According to PBEsol+DMFT, SrCuSe<sub>2</sub> in Cmcm (biaxially strained by +2.4% in the (001) plane) has a maximum dynamically screened moment of a d shell in the paramagnetic state of 0.006 Bohr magnetons, a max. d-shell μ<sub>inst</sub> of 0.420 Bohr magnetons and a mass enhancement factor of 1.006.

At the DFT-r2SCAN level, CdSc<sub>2</sub>SnO<sub>6</sub> in R3 (at the lattice parameters of MgSc<sub>2</sub>SnO<sub>6</sub>) shows a bulk modulus of 232 GPa.

According to DFT-PBEsol, Mn<sub>3</sub>Cr<sub>3</sub>Ge<sub>2</sub> in R32 (remark: without LO-TO splitting) has a highest Γ-point phonon frequency of 326 cm-1.

According to DFT-r2SCAN, TaCo<sub>2</sub> in Cmcm has a density of states within about 0.2 eV of the Fermi energy of 0.895 states/eV per atom.

According to TPSS, LuRhH6 in R-3m (remark: doubtful) has a m<sub>e</sub>* of 0.53 mₑ.

According to SCAN, W3Mo4 in Fmm2 has a density of states within about 0.2 eV of the Fermi energy of 0.529 states/eV per atom.

According to r²SCAN-L, antiperovskite Sc<sub>3</sub>InN (biaxially strained by +1.2% in the (111) plane) has a density of states within about 0.2 eV of the Fermi energy of 0.519 states/eV per atom, an elastic strain energy of 3.481 meV per atom and an average in-plane stress (tensile positive) of 2.963 GPa.

According to optB88-vdW, CaZn2O3 in Immm (at 10 GPa) has a mean atomic volume of 11 Å³/atom.

At the DFT-r2SCAN level, Sc<sub>3</sub>Au<sub>2</sub>Zn<sub>2</sub>Ge<sub>2</sub> in Cm shows a bulk modulus of 101 GPa.

At the DFT-r2SCAN level, ScMn<sub>2</sub>In<sub>4</sub> in I4/mmm shows a net spin moment of 1.0 μB/atom.

According to DFT-HSE06, Ni<sub>2</sub>Cu<sub>4</sub>Al<sub>9</sub> in P-3m1 (at a pressure of 10 GPa) has a density of states within about 0.4 eV of the Fermi energy of 0.168 states/eV per atom.

At the DFT-PBEsol level, TiIr<sub>2</sub> in Cmmm shows a formation energy of -0.8 eV atom⁻¹.

According to DFT-PBEsol, Li<sub>2</sub>PbF<sub>6</sub> in P321 has a m<sub>e</sub>* of 0.93 mₑ.

At the DFT-r2SCAN level, Nb<sub>4</sub>CoNi<sub>3</sub>Si<sub>4</sub> in Pm shows a crystal density of 7.467 g/cm^3, a ⟨d<sub>NN</sub>⟩ of 2.393 Å, a cell length a of 6.213 Å, a b lattice parameter of 3.653 Å, a c lattice constant of 7.044 Å and an angle between the a and c axes of the conventional cell of 90.28 degrees.

At the TPSS level, Zr<sub>2</sub>PtNiSi<sub>4</sub> in Pm (biaxially strained by +3% in the (100) plane) shows a computed electronic band gap of 0.0 eV.

At the WC level, rock-salt PbTe ([110]–[001] shear strain: +1.2%) shows a computed electronic band gap of 0.6 eV. In experiments on unstrained PbTe (Fm-3m), the band gap is 0.31 eV (direct).

At the v2-sregTM level, AlVSe<sub>4</sub> in P2/m shows a net spin moment of 0.1 μB/atom.

At the DFT-r2SCAN level, UGeO<sub>4</sub> in I4<sub>1</sub>/amd shows a mean atomic volume of 14 Å³/atom. In the lab, UGeO4 (I41/a) shows a volume of 12.09 Å³/atom (diffraction).

According to DFT (LDA), SbP3 in R3 has a computed electronic band gap of 0.4 eV.

At the DFT-PBEsol level, Ba2TiSnO6 in Fm-3m shows a computed electronic band gap of 3.0 eV.

At the PBEsol+DMFT level, Ti<sub>3</sub>Ru in Fm-3m (at a pressure of 10 GPa) shows a maximum dynamically screened moment of a d shell in the paramagnetic state of 0.604 Bohr magnetons, a max. d-shell μ<sub>inst</sub> of 1.758 Bohr magnetons and a mass enhancement factor of 1.347.

According to DFT-r2SCAN, Fe5Ni6Ge in Immm has a mean atomic volume of 11 Å³/atom.

At the DFT-r2SCAN level, KNaZn<sub>3</sub>O<sub>4</sub> in Cm (remark: doubtful) shows a reciprocal of the direction-averaged inverse hole effective mass of 1.292 mₑ.

At the DFT-r2SCAN level, Pb4CdS3Se2 in I4/mmm (+1.2% uniaxial strain along [001]) shows an elastic strain energy of 0.974 meV per atom and a uniaxial stress σ (positive in tension) of 0.983 GPa.